MnNb5 in Cmmm by DFT-r2SCAN → E_form 0.06 eV per atom
ordered Ta0.5Nb0.5S2 in R3m, (2,2) superlattice by rVV10 → DOS within ~0.4 eV of E_F 0.576 states/eV per atom
Al2SeSBr2 in Pm by HSE06+D3 → 50th-percentile optical transition energy 8.469 eV
MgCdSc4O2 in R-3m, 1 + 1 superlattice by MS-PBEl → DOS within ~0.4 eV of E_F 0.582 states/eV per atom
Ga4Se3STe2 in Cm by DFT-HSE06 → mean interatomic distance between gallium and its 4 nearest neighbouring atoms 2.461 angstrom
Zn2FeMnZr4 in Pmma, (2,2) superlattice by DFT-r2SCAN → volume per atom 17.2 A^3/atom
TaVCo2Ni2Si6 in Pm, 2 + 2 superlattice by DFT-r2SCAN → volume per atom 13.4 A^3/atom
Pd2Mo in I4/mmm by DFT-HSE06 → calculated bandgap 0.00 eV
TiZrSi2O8 in Pmma, (2,2) superlattice by ωB97X → calculated bandgap 9.38 eV
Cd3Mg3SeSTe4 in Cm, (2,2) superlattice by DFT-HSE06 → volume per atom 31.2 A^3/atom
PbZrCaBaO6 in C2/m, (2,2) superlattice by DFT-r2SCAN → calculated bandgap 2.56 eV
NbInO4 in Cmcm by DFT-PBEsol → volume per atom 14.7 A^3/atom; vs measured: NbInO4 (P2/c): volume = 11.96 Å³/atom (diffraction)
Pb2Hf in Cmcm by DFT-r2SCAN → DOS within ~0.4 eV of E_F 0.424 states/eV per atom
Sc4As2BiSb in R-3m, (2,2) superlattice by DFT-PBEsol → DOS within ~0.4 eV of E_F 0.275 states/eV per atom
MgCdZn2Se4 in Pmm2 by GLLB-SC → effective mass of electrons 0.14 m₀
MgSrPH in P-6m2 by DFT-r2SCAN (remark: doubtful: the cell's symmetry or starting geometry may have kept it from a lower structure) → volume per atom 18.5 A^3/atom